DFT results

1. ordered Ga0.5Al0.5N (P3m1, #156): Boltzmann equation in r²SCAN proportion of κ_L due to wave-like phonon tunnelling at 300 K (Boltzmann equation, r2SCAN) 0.00 %, max/min LTC anisotropy at 300 K (DFT-r2SCAN + BTE) 1.60, κ_lat along the lowest-conductivity axis (T = 300 K, BTE, r²SCAN) 133.08 W/m·K, average phonon broadening relative to mode frequency at 300 K from the BTE with the r2SCAN functional 0.30 %, avg. lattice thermal conductivity (LTC) at 300 K with the r2SCAN meta-GGA 186.59 W/m·K
2. Y2Pd4P3 (I-4m2, #119): r2SCAN phonon-limited resistivity at 300 K along the most conductive direction (r2SCAN, with any spin-orbit correction) 46.53 micro-ohm cm
3. Mg2GeO4 (Fd-3m): r²SCAN+rVV10 average volume per atom 9.9 A^3/atom; vs expt.: volume = 10.01 Å³/atom (diffraction)
4. RhPdB (Fdd2, #43): HSE06, intrinsic part, bands filled at 300 K σ_SH (HSE06) 102 ħ/e S/cm, σ_SH (HSE06, spin ∥ spin current) 225 ħ/e S/cm
5. CrB-type HfAl: Eliashberg theory (on r²SCAN's linear response, with PBEsol's spin-orbit correction) Sommerfeld constant from r2SCAN with any spin-orbit coupling correction included 3.45 mJ/(mol K²), T_c (anisotropic Eliashberg, r2SCAN, any SOC correction included) 0.4 K, electron-phonon coupling constant 0.42, r2SCAN-based isotropic Migdal–Eliashberg critical temperature corrected for spin-orbit interaction where applicable 0.4 K, r2SCAN London penetration depth λ_L in the clean limit, including any SOC correction 50 nm, intrinsic coherence length ξ_0 (r²SCAN, SOC-corrected where applicable) 1456 nm
6. Y3Rh2Cu (P-3m1, #164): r2SCAN calculated band gap E_g 0.00 eV
7. melilite-type Sr2ZnGe2O7(101) surface: r²SCAN+rVV10 γ_surf 1.04 J m-2
8. NiMnP2O7 (C2, #5): r²SCAN+U highest longitudinal piezoelectric charge constant 11.0 pC/N, piezoelectric coefficient e_33 along the direction of its maximum 0.58 C m⁻², maximum effective transverse piezoelectric coefficient e31,f 1.77 C m⁻², d_h 1.2 pC/N, algebraically smallest principal piezoelectric strain constant under a polar-axis field -0.16 pC/N, largest shear piezoelectric strain constant 29.4 pC/N